[PBEsol+SOC] rhombohedral PtNi3O6 [R3]: largest single-site spin moment (m_max) = 1.286 μ_B, highest atom-resolved orbital moment mL in absolute value = 0.082 μ_B
[r2SCAN+rVV10] rhombohedral PdNiF6 [R-3], +1.5% shear deformation between [0001] and [11-20]: largest single-site spin moment (m_max) = 1.700 μ_B, strain energy per atom = 0.488 meV/atom, σ_shear = 0.923 GPa
[optPBE-vdW] cubic Fr2MoAgCl6 [Fm-3m], keeping the Fr2MoAgBr6 lattice: largest single-site spin moment (m_max) = 2.486 μ_B
[PBEsol+SOC] tetragonal NaTbO2 [I4_1/amd], (001) in-plane biaxial strain of +1%, no out-of-plane cell relaxation: largest single-site spin moment (m_max) = 5.738 μ_B, highest atom-resolved orbital moment mL in absolute value = 1.324 μ_B
[PBEsol] Ni2GeO4 [Fd-3m], -2% biaxial strain in the (001) plane: largest single-site spin moment (m_max) = 1.557 μ_B, strain energy per atom = 7.697 meV/atom, direction-averaged in-plane stress σip (positive for tension) = -6.436 GPa; vs experiment: unstrained Ni2GeO4 (spinel, Fd-3m): ordered moment 2.2 μB (for Ni, neutron diffraction)
[HSE06] V3GaO8 [Cm], -1.2% uniaxial strain along [010]: largest single-site spin moment (m_max) = 0.787 μ_B, strain energy per atom = 1.400 meV/atom, σ_uniaxial (tensile > 0) = -3.159 GPa
[HSE06] rhombohedral CsOsF6 [R-3m], +2.4% shear deformation between [1-100] and [11-20]: largest single-site spin moment (m_max) = 1.727 μ_B, strain energy per atom = 0.233 meV/atom, σ_shear = 0.158 GPa
[PBEsol] tetragonal GdSF [P4/nmm]: largest single-site spin moment (m_max) = 6.898 μ_B
[r²SCAN] MnWO4 [P-1], on the lattice of CuWO4 (remark: doubtful: two programs disagree under PBEsol): largest single-site spin moment (m_max) = 4.173 μ_B; vs experiment: unstrained MnWO4 (wolframite, monoclinic P2/c): ordered moment 4.5 μB (for Mn, 9 K, neutron diffraction)
[r2SCAN+SOC] tetragonal GdTeF [P4/nmm]: largest single-site spin moment (m_max) = 6.737 μ_B, highest atom-resolved orbital moment mL in absolute value = 0.014 μ_B
[PBEsol+U+SOC] 1T-Li2NiO2: largest single-site spin moment (m_max) = 1.760 μ_B, highest atom-resolved orbital moment mL in absolute value = 0.184 μ_B
[r²SCAN] rhombohedral MnCN2 [R-3m]: largest single-site spin moment (m_max) = 4.346 μ_B
[HSE12] cubic Fe3PdO [Pm-3m], keeping the Fe3PdN lattice: largest single-site spin moment (m_max) = 3.390 μ_B
[LDA] trigonal Mg3Mn3Se4Te2 [P3m1], +2% (0001) biaxial strain (remark: not the ground state): largest single-site spin moment (m_max) = 4.834 μ_B
[LAK] trigonal PbRuTeO6 [P312], (0001) in-plane biaxial strain of +2%, no out-of-plane cell relaxation: largest single-site spin moment (m_max) = 1.506 μ_B
[PBEsol+SOC] monoclinic K3MgCuBiO6 [C2]: largest single-site spin moment (m_max) = 0.568 μ_B, highest atom-resolved orbital moment mL in absolute value = 0.090 μ_B